Q: What does PBE give for CrCoAs [P4/nmm]?
A: The N(E) within ~0.2 eV of EF is 0.923 states/eV per atom, the spin polarisation near the Fermi level is 65.58 % and the largest local spin magnetic moment μ_spin is 2.493 μ_B.

Q: What does PBEsol give for CoFe3 [P4/mmm]?
A: The unit-cell edge length a is 2.796 angstrom, the c lattice constant is 5.624 angstrom, the calculated density is 8.551 g/cm³, the mean nearest-neighbor separation is 2.424 angstrom, the d_min(Co–first shell) is 2.422 angstrom and the longest Co bond length in the first coordination shell is 2.422 angstrom.

Task: estimate the PBE result for W2CoAl5 [P4/mmm] (+1.5% uniaxial strain along [100], other dimensions held).
Answer: magnetic moment 0.2 μ_B/atom

Task: estimate the PBEsol result for RuSe2 [Pnnm] (-0.8% uniaxial strain along [010]) (remark: doubtful).
Answer: static relative permittivity 26

Q: What does r2SCAN give for Cs2HgF4 [I4/mmm] (at 2 GPa)?
A: The unit-cell edge length a is 4.563 angstrom, the c lattice constant is 14.37 angstrom, the calculated density is 6.021 g/cm³, the mean nearest-neighbor separation is 2.434 angstrom and the mean first-shell distance ⟨R⟩ for the Cs site is 2.840 angstrom.
Experimentally, Cs2HgF4 (I4/mmm) at ambient pressure has a = 4.625 Å (single crystal, single-crystal diffraction).

Task: estimate the PBEsol result for NaLiTaNbO6 [R3].
Answer: volume 11 Å³/atom

Q: What does PBE+D3(BJ) give for PbMgBr2I2 [Pmm2]?
A: The formation energy per atom is -1.1 eV per atom.

Q: What does PBE give for RbLaAl2Ge2 [Pmm2] (on the lattice of CsLaAl2Ge2)?
A: The N(E) within ~0.2 eV of EF is 0.512 states/eV per atom.

Task: estimate the PBE result for FeCo3 [Pmmm].
Answer: magnetic moment 1.8 μ_B/atom

Task: estimate the SevenNet-l3i5 (machine-learned potential) result for Cu4NH [P-43m].
Answer: lowest optical phonon frequency at Γ (imaginary shown as negative) 20.08 cm⁻¹

Task: estimate the LDA result for zinc-blende GaSb [F-43m] (at 2 GPa).
Answer: volume 27 Å³/atom

Q: What does PBEsol give for Bi2RuFeO6 [R3] (-1.5% biaxial strain in the (0001) plane)?
A: The strain perpendicular to the (0001) plane is 2.973 %.

Task: estimate the rev-vdW-DF2 result for Hf2ZrNbO8 [Amm2] (+1% biaxial strain in the (010) plane) (remark: doubtful: the average over energy may be far from the value at the Fermi level itself, and can even change the other way).
Answer: N(E) within ~0.4 eV of EF 0.302 states/eV per atom

Task: estimate the r2SCAN result for CoPdNi2 [C2/m] (+2% uniaxial strain along [100]).
Answer: N(E) within ~0.2 eV of EF 1.027 states/eV per atom, Fermi-surface average of vF 2.968 10⁵ m/s, spin polarisation near the Fermi level -73.21 % and largest local spin magnetic moment μ_spin 2.102 μ_B

Task: estimate the PBE result for CuAu-ordered GaSb0.5As0.5 (+3.38% shear strain between [110] and [001]) (remark: without LO-TO splitting).
Answer: highest Γ-point phonon frequency 229 cm⁻¹

Task: estimate the LDA result for ordered Cd0.8Hg0.2S [Imm2] (+3% biaxial strain in the (001) plane).
Answer: electron effective mass 0.06 mₑ